{"formula": "cubic Laves phase NbCo₂", "xc": "r²SCAN", "atomic volume [A^3/atom]": 12, "measured": "volume = 12.95 Å³/atom (diffraction)"}